According to DFT-HSE06, Sr$_3$Fe$_2$O$_5$ (Immm) has a maximum atomic magnetic moment μ$_{max}$ of 3.40 μ_B, a net magnetization of 0.00 T and a magnetic energy difference ΔE = E$_{other}$ − E$_{FM}$ (lowest-energy other order) of -106 meV per magnetic atom. As measured, it has an ordered moment of 2.76 μB (for Fe, at 1.4 K, by neutron diffraction, on a powder).